| compound | symmetry | system | functional | remark | result | experimental value |
|---|---|---|---|---|---|---|
| SnGeSi2O8 | Immm | - | PBE0@PBE | - | calculated band gap 5.14 eV | - |
| wurtzite CdTe | P63mc | (10-10) surface, 4.0 Å film | PBEsol | - | valence band maximum below the vacuum level 5.39 eV | CdTe (F-43m): ionisation energy 5.8 eV |
| LiSrTiH6 | F-43m | Sn on the Ti site (Sn_Ti), site fraction 1/4 | PBE | doubtful: it includes the strain energy of another functional's geometry | substitutional energy 0.80 eV | - |
| ordered CuI0.25Br0.75 | P-43m | - | LDA | doubtful: it includes the strain energy of another functional's geometry | ΔE_mix vs. F-43m CuI and F-43m CuBr 9.301 meV atom⁻¹ | - |
| ordered Mg0.5Zn0.5Se | P3m1 | - | PBE+D3(BJ)+U | - | cell volume per atom 24.0 Å³ per atom | - |
| chalcopyrite-type ZGP | - | neutral Cu interstitial (Cu_i), supercell of 32 atoms | r²SCAN | - | largest displacement of a host atom 0.087 angstrom | - |
| Fe2PCl | P4mm | free-standing 2D crystal, 3 ML | rev-vdW-DF2 | doubtful | work function 3.77 eV | - |
| Sb2Se2Te | R3m | free-standing 2D crystal, 2 ML | HSE06@PBE | doubtful | valence band maximum below the vacuum level 4.61 eV | - |
| ordered Hf0.75Zr0.25O2 | Immm | - | PBE | - | lowest zone-centre optic mode frequency (negative when imaginary) 69.33 1/cm; average ε_∞ 4.756; long-wavelength index of refraction (isotropic average) 2.181 | - |
| W2Mo (1 1 0) | Cmme | 6.4 Å slab | r²SCAN | - | mean density of states in a window of roughly ±0.2 eV centred on E_F 0.885 states/eV per atom | - |
| ZrTi3Si4 | Pm | neutral Ti vacancy (site 3 of 3), 32-atom cell, from the pure elements | PBE | doubtful: it includes the strain energy of another functional's geometry | energy of formation 3.46 eV | - |
| ordered Cd0.5Zn0.5Cl2 | C2/m | free-standing 2D crystal, number of layers: 1 | r²SCAN | - | valence band maximum below the vacuum level 8.23 eV | - |
| CrB-type strontium monosilicide | - | - | SevenNet-0 (machine-learned potential) | - | cell volume per atom 27.9 Å³ per atom | volume 27.64 Å³/atom (diffraction) |
| ordered Ga0.2Al0.8Sb | R3m | - | PBEsol | - | cell volume per atom 29.2 Å³ per atom | - |
| TiSiGe | P2/c | neutral Si vacancy (V_Si), supercell of 24 atoms | r²SCAN | - | mean density of states in a window of roughly ±0.4 eV centred on E_F 0.476 states/eV per atom | - |
| TaPt3 | Pmmn | - | PBEsol | - | mean density of states in a window of roughly ±0.4 eV centred on E_F 0.539 states/eV per atom | - |
| Ca6AsNSb2 | Fm-3m | - | PBEsol | - | calculated density 3.588 g cm⁻³; mean NN distance 2.660 angstrom; cell length a 10.20 angstrom; average distance between N and its 6 nearest neighbours 2.380 angstrom; average distance between As and its 6 nearest neighbours 2.719 angstrom | - |
| SiC (silicon carbide) | P3m1 | neutral Si vacancy (V_Si) (site 1 of 3), supercell of 24 atoms | PBE | - | calculated energy gap between occupied and unoccupied states 0.312 eV | - |
| zinc-blende cadmium selenide | F-43m | Cu on the Cd site (Cu_Cd), site fraction 1/16 | PBE | doubtful: it includes the strain energy of another functional's geometry | substitutional energy 1.78 eV | - |
| GaAl2Sb3 | P3m1 | - | PBE | - | calculated band gap 0.57 eV | - |
| Li5Bi | R32 | (10-10) surface, 6.1 Å film | PBE | - | calculated band gap 0.00 eV | - |
| CdZnSSe (11-20) | R3m | 8.1 Å slab | PBEsol | - | mean NN distance 2.362 angstrom; film thickness (nucleus to nucleus) 6.559 angstrom; shortest interatomic distance 2.251 angstrom | - |
| B2 cesium iodide (1 1 0) | - | 9.6 Å slab | r²SCAN | - | valence band maximum below the vacuum level 5.12 eV | CsI (Pm-3m): ionisation energy 6.45 eV (photoelectric threshold) |
| ScIn2AlO6 | R3 | neutral Sc-on-In antisite defect (Sc_In) (site 1 of 2), 40-atom supercell, elemental reference states | PBEsol | - | energy of formation -4.83 eV | - |